DFT results

PBE+D3 gives InGaSSe (space group R3m, No. 160) a formation energy from the elements of -0.6 eV per atom.
LDA gives a 2D sheet of TiSnS4 a work function φ of 6.3 eV.
LAK predicts that Ir2Ni6GeSi7 (space group Pm, No. 6) has a density of states within about 0.4 eV of the Fermi energy of 0.249 states/eV per atom.
PBEsol predicts that Hf2Ti3N5 (space group C2/m) (-1.6% biaxial strain in the (001) plane) has a longest center-to-vertex distance in the Ti coordination polyhedron of 2.174 Å and a strain perpendicular to the (001) plane of 1.001 %.
LDA gives SnO (space group C2/m, No. 12) a density of states within about 0.2 eV of the Fermi energy of 0.184 states/eV per atom.
TPSS gives Cd3SnTe4 (space group I4/mmm, No. 139) a density of states within about 0.4 eV of the Fermi energy of 0.227 states/eV per atom.
Experimentally, SnO2 (Pbcn) has a band gap of 3.74 eV (film, optical transmission). HSE06@PBE predicts that alpha-PbO2-type SnO2 (space group Pbcn, No. 60) has a theoretical lowest direct bandgap of 2.609 eV.
PBE gives rutile-type CaBr2 (space group P42/mnm, No. 136) an electron effective mass of 0.89 m0.
HSE06@PBE gives HfZrGe2O8 (space group I-4) (-2.25% biaxial strain in the (001) plane) a theoretical energy gap of 6.0 eV.
PBEsol gives ordered Hf0.5Ti0.5O2 (space group I-4m2, No. 119) a hole effective mass m_h* harmonically averaged over directions of 2.583 m0.
HSE06@PBE predicts that In2GaAlS6 (space group P-6m2, No. 187) (at p = 2 GPa) has a theoretical energy gap of 1.5 eV.
SevenNet-0 (machine-learned potential) predicts that HgCdSSe (space group Pmm2, No. 25) has a formation energy from the elements of -0.4 eV per atom.
PBEsol predicts that AlB2-type TiB2 (space group P6/mmm) (+2.25% shear strain between [0001] and [1-100]) (remark: without LO-TO splitting) has a highest phonon wavenumber at q = 0 (without LO–TO splitting) of 900 1/cm.
MACE-MPA-0 (machine-learned potential) predicts that K2TaNbSe6 (space group Pmm2, No. 25) has a min. optical phonon freq. at Γ (imag. as negative) of 17.60 1/cm.
MACE-MPA-0 (machine-learned potential) predicts that ZnSnO3 (space group R32, No. 155) ((0001) plane strained biaxially by +2%) has a volume of 12 Å3/atom.
PBE gives ordered Cd0.5Zn0.5O (space group P-4m2, No. 115) (uniaxial [100] strain of +1.5%) a volume of 14 Å3/atom.